First-principles data

Calculations on NiAuCo2In2 [P3m1, no. 156] with WC yield a magnetic moment of 0.30 Bohr magnetons per atom.
With GGA-PBEsol, we obtain for a sheet of V3Se4 a magnetic moment of 0.92 Bohr magnetons per atom.
Calculations on Th2Co17 [R-3m, no. 166] (uniaxial strain ∥ [11-20]: +1.5%) with GGA-PBEsol yield a magnetic moment of 1.21 Bohr magnetons per atom. When unstrained Th2Co17 (Th2Zn17 type, R-3m) is measured, the saturation moment per atom is 1.27 μB (0 K).
With vdW-DF-C09, we obtain for Ni3Ag4 [I4/mmm, no. 139] (in the unit cell of Ni3Cu4) a magnetic moment of 0.09 Bohr magnetons per atom.
Calculations on Fe5Co4Ni [P4/mmm] (on the lattice of Fe5Co4Pt) with LDA yield a magnetic moment of 2.06 Bohr magnetons per atom. When unstrained Fe5Co4Ni (alloy, Im-3m) is measured, the saturation moment per atom is 2.126 μB (300 K, VSM saturation at room temperature).
With GGA-PBEsol, we obtain for rock-salt CoO [Fm-3m] (remark: not the ground state) a magnetic moment of 1.32 Bohr magnetons per atom.
Calculations on AuFeOSe [Cmme, no. 67] with LDA yield a magnetic moment of 0.00 Bohr magnetons per atom.
With GGA-PBE, we obtain for CuCrOS [Pm] (+1.2% shear strain between [010] and [100]) a magnetic moment of 0.00 Bohr magnetons per atom.